DFT results

## HgSb$_{2}$Se$_{2}$Cl$_{2}$ (C2/m)
r²SCAN+rVV10 shifted to the HSE06 gap results
refractive index at long wavelengths: 3.23
electronic permittivity: 10.4
refractive index at 589 nm: 3.29
birefringence at long wavelengths: 0.709
birefringence at 589 nm: 0.378
onset of direct absorption at 1 per μm: 1.15 eV

## CaYb2O4 (Pnma)
r²SCAN shifted to the HSE06 gap results
refractive index at long wavelengths: 1.86
electronic permittivity: 3.46
refractive index at 589 nm: 1.88
birefringence at long wavelengths: 0.029
birefringence at 589 nm: 0.030
Abbe number: 52

## 1T-germanium diiodide
r²SCAN+rVV10 shifted to the HSE06 gap results
refractive index at long wavelengths: 2.79
electronic permittivity: 7.81
refractive index at 589 nm: 3.12
birefringence at long wavelengths: 0.140
birefringence at 589 nm: 0.232
onset of direct absorption at 1 per μm: 2.78 eV

## CsHI (Immm)
r²SCAN shifted to the HSE06 gap+SOC results
refractive index at long wavelengths: 1.66
electronic permittivity: 2.76
refractive index at 589 nm: 1.70
birefringence at long wavelengths: 0.034
birefringence at 589 nm: 0.035
Abbe number: 26

## Na$_{2}$TiSnCl$_{8}$ (P2/m)
r²SCAN+rVV10 shifted to the HSE06 gap results
refractive index at long wavelengths: 2.48
electronic permittivity: 6.14
birefringence at long wavelengths: 1.323
birefringence at 589 nm: 1.789
onset of direct absorption at 1 per μm: 0.93 eV
calculated onset above band gap: 0.02 eV

## La$_{8}$Si$_{5}$ON$_{14}$ (P$\bar{1}$)
r²SCAN shifted to the HSE06 gap results
refractive index at long wavelengths: 2.41
electronic permittivity: 5.80
refractive index at 589 nm: 2.51
birefringence at long wavelengths: 0.037
birefringence at 589 nm: 0.045
Abbe number: 18

## GdAgTe$_{2}$ (P$\bar{4}$2$_{1}$m)
r²SCAN+rVV10 shifted to the HSE06 gap results
refractive index at long wavelengths: 3.08
electronic permittivity: 9.46
refractive index at 589 nm: 3.89
birefringence at long wavelengths: 0.092
birefringence at 589 nm: 0.110
onset of direct absorption at 1 per μm: 1.90 eV

## CmBrCl$_{2}$ (Pm)
r²SCAN+rVV10 shifted to the HSE06 gap results
refractive index at long wavelengths: 1.98
electronic permittivity: 3.93
refractive index at 589 nm: 2.02
birefringence at long wavelengths: 0.050
birefringence at 589 nm: 0.054
Abbe number: 36

## Cd$_{3}$Mn$_{2}$Te$_{5}$ (I$\bar{4}$m2)
r²SCAN+rVV10 shifted to the HSE06 gap results
refractive index at long wavelengths: 2.63
electronic permittivity: 6.90
refractive index at 589 nm: 2.96
birefringence at long wavelengths: 0.002
birefringence at 589 nm: 0.004
onset of direct absorption at 1 per μm: 2.30 eV

## BaBiMgF$_{7}$ (P2$_{1}$/c)
r²SCAN shifted to the HSE06 gap results
refractive index at long wavelengths: 1.61
electronic permittivity: 2.59
refractive index at 589 nm: 1.63
birefringence at long wavelengths: 0.021
birefringence at 589 nm: 0.022
Abbe number: 54

## Ca4BiSbI2 (P2/m)
r²SCAN+rVV10 shifted to the HSE06 gap results
refractive index at long wavelengths: 2.56
electronic permittivity: 6.54
refractive index at 589 nm: 3.12
birefringence at long wavelengths: 0.057
birefringence at 589 nm: 0.384
onset of direct absorption at 1 per μm: 2.10 eV

## SbF$_{3}$ (antimony trifluoride) (P2$_{1}$2$_{1}$2$_{1}$)
r²SCAN shifted to the HSE06 gap results
refractive index at long wavelengths: 1.67
electronic permittivity: 2.77
refractive index at 589 nm: 1.69
birefringence at long wavelengths: 0.054
birefringence at 589 nm: 0.062
Abbe number: 36
observed: SbF3 (Ama2): refractive index 1.587 (powder, at 589 nm, least principal value, grain immersion in white light)

## BaMg5Bi4 (P-3m1)
r²SCAN+rVV10 shifted to the HSE06 gap results
refractive index at long wavelengths: 3.62
electronic permittivity: 13.1
refractive index at 589 nm: 4.51
birefringence at long wavelengths: 0.175
birefringence at 589 nm: 0.559
onset of direct absorption at 1 per μm: 0.87 eV

## Cs2SeCl4 (I4/mmm)
r²SCAN+rVV10 shifted to the HSE06 gap results
refractive index at long wavelengths: 1.81
electronic permittivity: 3.27
refractive index at 589 nm: 1.87
birefringence at long wavelengths: 0.327
birefringence at 589 nm: 0.383
Abbe number: 19

## ScPuCl$_{5}$ (C2/c)
r²SCAN+rVV10 shifted to the HSE06 gap results
refractive index at long wavelengths: 2.74
electronic permittivity: 7.48
refractive index at 589 nm: 1.62
birefringence at long wavelengths: 0.835
birefringence at 589 nm: 0.405
onset of direct absorption at 1 per μm: 0.67 eV

## tetragonal potassium hexachlororhenate (P4/mnc)
r²SCAN+rVV10 shifted to the HSE06 gap results
refractive index at long wavelengths: 1.86
electronic permittivity: 3.44
refractive index at 589 nm: 1.91
birefringence at long wavelengths: 0.005
birefringence at 589 nm: 0.011
Abbe number: 18

## MgSiF$_{6}$ (magnesium hexafluorosilicate) (P$\bar{3}$1c)
r²SCAN shifted to the HSE06 gap results
refractive index at long wavelengths: 1.38
electronic permittivity: 1.90
refractive index at 589 nm: 1.38
birefringence at long wavelengths: 0.001
birefringence at 589 nm: 0.001
Abbe number: 160

## ordered Rb$_{0.5}$Li$_{1.5}$S (C2/m)
r²SCAN shifted to the HSE06 gap results
refractive index at long wavelengths: 1.89
electronic permittivity: 3.56
refractive index at 589 nm: 1.95
birefringence at long wavelengths: 0.018
birefringence at 589 nm: 0.025
Abbe number: 21

## InPO$_{4}$ (indium phosphate) (I$\bar{4}$)
r²SCAN shifted to the HSE06 gap results
refractive index at long wavelengths: 1.54
electronic permittivity: 2.38
refractive index at 589 nm: 1.56
birefringence at long wavelengths: 0.019
birefringence at 589 nm: 0.020
Abbe number: 53
observed: InPO4 (orthorhombic, Cmcm): refractive index 1.618 (middle principal value)

## K$_{3}$PH$_{6}$ (Cmc2$_{1}$)
r²SCAN shifted to the HSE06 gap results
refractive index at long wavelengths: 1.66
electronic permittivity: 2.76
refractive index at 589 nm: 1.71
birefringence at long wavelengths: 0.074
birefringence at 589 nm: 0.092
Abbe number: 18

## antifluorite Rb2Te (Fm-3m)
r²SCAN+rVV10 shifted to the HSE06 gap results
refractive index at long wavelengths: 1.87
electronic permittivity: 3.48
refractive index at 589 nm: 1.99
Abbe number: 8.4
onset of direct absorption at 1 per μm: 2.94 eV
calculated onset above band gap: 0.23 eV

## Cs$_{2}$MgTiS$_{4}$ (Fddd)
r²SCAN+rVV10 shifted to the HSE06 gap results
refractive index at long wavelengths: 1.99
electronic permittivity: 3.98
refractive index at 589 nm: 2.09
birefringence at long wavelengths: 0.103
birefringence at 589 nm: 0.129
Abbe number: 14

## Dy$_{5}$C$_{2}$Br$_{9}$ (P2$_{1}$/c)
r²SCAN+rVV10 shifted to the HSE06 gap results
refractive index at long wavelengths: 2.21
electronic permittivity: 4.89
refractive index at 589 nm: 2.29
birefringence at long wavelengths: 0.077
birefringence at 589 nm: 0.099
onset of direct absorption at 1 per μm: 1.78 eV

## Cu(BF$_{4}$)F (P4/n)
r²SCAN shifted to the HSE06 gap results
refractive index at long wavelengths: 1.44
electronic permittivity: 2.08
refractive index at 589 nm: 1.45
birefringence at long wavelengths: 0.110
birefringence at 589 nm: 0.121
Abbe number: 63

## K₂Sc₂UTe₆ (C2/m)
r²SCAN+rVV10 shifted to the HSE06 gap results
refractive index at long wavelengths: 2.59
electronic permittivity: 6.70
refractive index at 589 nm: 3.05
birefringence at long wavelengths: 0.349
birefringence at 589 nm: 0.739
onset of direct absorption at 1 per μm: 1.73 eV

## AgHg$_{2}$GaF$_{8}$ (C2/m)
r²SCAN shifted to the HSE06 gap results
refractive index at long wavelengths: 1.69
electronic permittivity: 2.84
refractive index at 589 nm: 1.81
birefringence at long wavelengths: 0.130
birefringence at 589 nm: 0.360
onset of direct absorption at 1 per μm: 2.04 eV

## Ba2PdPtO6 (P-3m1)
r²SCAN shifted to the HSE06 gap results
refractive index at long wavelengths: 2.29
electronic permittivity: 5.25
refractive index at 589 nm: 2.41
birefringence at long wavelengths: 0.278
birefringence at 589 nm: 0.312
Abbe number: 13

## LiAg2PSe4 (I-4)
r²SCAN shifted to the HSE06 gap results
refractive index at long wavelengths: 2.58
electronic permittivity: 6.66
refractive index at 589 nm: 2.97
birefringence at long wavelengths: 0.050
birefringence at 589 nm: 0.002
onset of direct absorption at 1 per μm: 2.22 eV

## CeYSe$_{3}$ (Cmcm)
r²SCAN+rVV10 shifted to the HSE06 gap results
refractive index at long wavelengths: 2.57
electronic permittivity: 6.60
refractive index at 589 nm: 2.72
birefringence at long wavelengths: 0.138
birefringence at 589 nm: 0.147
onset of direct absorption at 1 per μm: 1.72 eV

## ErOCl (R-3m)
r²SCAN+rVV10 shifted to the HSE06 gap results
refractive index at long wavelengths: 1.85
electronic permittivity: 3.41
refractive index at 589 nm: 1.87
birefringence at long wavelengths: 0.022
birefringence at 589 nm: 0.024
Abbe number: 51

## C13H13N3OS (P21)
r²SCAN+rVV10 shifted to the HSE06 gap results
refractive index at long wavelengths: 1.98
electronic permittivity: 3.90
refractive index at 589 nm: 2.14
birefringence at long wavelengths: 0.565
birefringence at 589 nm: 0.749
Abbe number: 5.8

## Ag$_{2}$CdSnBr$_{6}$ (R3)
r²SCAN+rVV10 shifted to the HSE06 gap results
refractive index at long wavelengths: 2.21
electronic permittivity: 4.88
refractive index at 589 nm: 2.33
birefringence at long wavelengths: 0.006
birefringence at 589 nm: 0.010
Abbe number: 12